Within RPBE, hexagonal close-packed Li is found to have a Drude plasma energy (mean over directions) of 6.506 eV, a Drude plasma energy (in the basal plane) of 6.375 eV, a Drude plasma energy (along c) of 6.761 eV, a resistivity times mean free path, ρλ (mean over directions) of 9.767 10⁻¹⁶ Ω m², a resistivity times mean free path, ρλ (in the basal plane) of 10.04 10⁻¹⁶ Ω m² and a resistivity times mean free path, ρλ (along c) of 9.271 10⁻¹⁶ Ω m². When Li (Im-3m) is measured, the plasma energy is 6.4 eV (Drude fit to optical data) and the plasma energy is 6.4 eV (by fitting optical data).